Simulation summary

Within HSE06 with spin-orbit coupling where it matters, over all directions, In2TeSe2 in I41md (carriers: electrons) is found to have an electron effective mass m* of 0.21 m0. a (010)-oriented Hf2Zr3N4 surface in C2/m, No. 12 was studied in RPBE (remark: on (010), with the saddle 2.63 eV below the gas), where its RPBE activation energy for CO dissociation from the gas phase equals 0.00 eV. Within DFT (r2SCAN), FeCuAl in P4/nmm, No. 129 is found to have a root-mean-square Fermi speed ⟨v_F²⟩^(1/2) of 5.77 10⁵ m/s, a plasma frequency along the a axis of 5.96 eV, a plasma energy along the b direction of 5.96 eV and a c-axis plasma frequency of 5.65 eV. Within r2SCANh, Ag2BeGeS4 in I-4, No. 82 is found to have an atomic volume of 19.7 Å³ per atom. Hf2SnB in P63/mmc, No. 194 was studied in DFT (r2SCAN), where its E_f equals -0.64 eV per atom. Re2Al in I4/mmm, No. 139 was studied in DFT (r2SCAN), where its atomic volume equals 14.2 Å³ per atom. Within the study of adsorption in HSE06+D4 (starting from r2SCAN's structures), a (010)-oriented HfTi5N5 surface in C2/m, No. 12 is found to have a HSE06+D4 adsorption energy of hydrogen of -0.79 eV, an E_ads of OH (HSE06+D4) of -1.54 eV and a HSE06-D4 adsorption energy of H relative to that of OH of 0.75 eV. Zr5Ge2As2 in Cmce, No. 64 was studied in DFT (r2SCAN), where its magnetization M equals 0.00 μB per atom. CaLaGe2 in Amm2, No. 38 was studied in DFT (r2SCAN), where its atomic volume equals 25.8 Å³ per atom. Within DFT (r2SCAN), Th7Co3 in P63mc is found to have an atomic volume of 25.3 Å³ per atom. In experiments on it, the volume is 25.82 Å³/atom (diffraction). Dy4Hg in R-3m, No. 166 was studied in DFT (r2SCAN), where its atomic volume equals 28.6 Å³ per atom. Within r2SCAN+U, Mg3ZnV16O36 in P1, No. 1 is found to have a shear modulus G of 37 GPa and a modulus of elasticity of 96 GPa. The (011) surface of ZrTa2C2 in Immm was studied in RPA, on RPBE's structures, where its CO adsorption energy E_ads calculated within the random-phase approximation (RPA) equals -2.15 eV. NdPt2Si2 in P4/nmm, No. 129 was studied in DFT (r2SCAN), where its E_f equals -1.19 eV per atom. Ni3Pt13 in Amm2, No. 38 was studied in DFT (r2SCAN), where its degree of elongation of the equilibrium particle shape equals 1.012, its ECS flatness equals 1.04, its Wulff-averaged surface energy equals 1.79 J m⁻², its formation energy ΔE_f for a 5 nm crystallite equals 0.153 eV per atom and its sphericity of the equilibrium crystal shape equals 0.94. Within r2SCAN+rVV10, α-Cu(H2PO2)2 is found to have an interlayer sliding barrier of 5.18 meV/Å² and an energy barrier for interlayer sliding at the more resistant gap if two exist of 5.18 meV/Å².